Calculations on a (001)-oriented surface of scandium hafnium nitride ScHf4N5 (space group I4/m) (6.8 Å thick) with DFT (PBE) yield a density of states within about 0.2 eV of the Fermi level of 0.317 states/eV per atom.

With PBEsol0, we obtain for Al substituting for Si in GeSiN2O (space group P21) (1 in 6) a calculated widest gap near the Fermi level of 4.534 eV, a calculated gap between filled and empty levels of 1.018 eV, a net spin moment of the cell of 1 μB and a largest spin moment on one atom of 0.326 μB.

With DFT-LDA, we obtain for a neutral native silver interstitial (Ag_i) in Ag3AsS4 (silver thioarsenate) (space group P-43m) (pure-element reservoirs, 32-atom supercell) (remark: doubtful: it includes the strain energy of another functional's geometry) a defect formation energy of 0.0 eV.

Calculations on Mg2Cd4SSe5 (space group P3m1) with r2SCAN+rVV10 yield a volume of 27 Å³/atom.

Calculations on a (100)-oriented surface of Ag2Se (silver(I) selenide) (space group P2_12_12_1) (4.5 Å thick) with TPSS yield an electron affinity of 4.1 eV.

Calculations on a (110)-oriented surface of Li3As (lithium arsenide) (space group Fm-3m) (19.5 Å thick) with vdW-DF yield a calculated smallest direct gap of 1.313 eV.

Calculations on a neutral missing selenium atom (V_Se) (site 2 of 3) in a sheet of GaSe (gallium(II) selenide) (36-atom simulation cell) with HSE06@PBE yield a calculated widest gap near the Fermi level of 1.841 eV and a calculated gap between filled and empty levels of 1.841 eV.

Experiment gives Na2S (Fm-3m) a formation enthalpy of -1.26 eV/atom (298 K, thermochemical tables). Calculations on antifluorite sodium sulphide with LAK (remark: doubtful: it includes the strain energy of another functional's geometry) yield an energy of formation of -1.3 eV/atom.

Calculations on substitutional silicon (Si_C) in C (carbon) (space group Fd-3m) (1 out of 32) with WC yield a substitution energy of 3.9 eV.

With PET-MAD-S 1.6 (machine-learned potential), we obtain for ordered PbTe0.75Se0.25 (space group Pm-3m) (remark: doubtful: the cell and its end members may not have kept one structure) an energy of mixing from PbTe and PbSe in the Fm-3m structure of 25.70 meV/atom.

Calculations on alpha-lithium gallium oxide with DFT (PBE) (remark: doubtful: it includes the strain energy of another functional's geometry) yield an energy of formation of -1.9 eV/atom.

Calculations on Au2Tl3Ga intermetallic (space group Fmm2) with DFT (PBE) yield a density of states within about 0.4 eV of the Fermi level of 0.417 states/eV per atom.

Calculations on the (11-20) surface of Pb4CdSTe4 (space group R3m) (8.8 Å film) with HSE06 hybrid DFT yield an ionization energy of 5.2 eV.

Calculations on a (001)-oriented surface of NiFe intermetallic (space group Pmma) (8.6 Å thick) with EAM (force field) (remark: doubtful) yield a surface energy of 1.7 J/m2.

Calculations on a zinc-for-beryllium substitution (Zn_Be) (site 5 of 10) in Be24HfMn intermetallic (space group C2/m) (1 out of 24) with MACE-MPA-0 (machine-learned potential) yield a substitution energy of 0.5 eV.

When Cs2SnI6 (Fm-3m) is measured, the ionisation energy is 5.94 eV (powder, 300 K, UPS). With DFT (PBEsol), we obtain for the (111) surface of Cs2SnI6 (space group Fm-3m) (13.3 Å film) an ionization energy of 5.6 eV.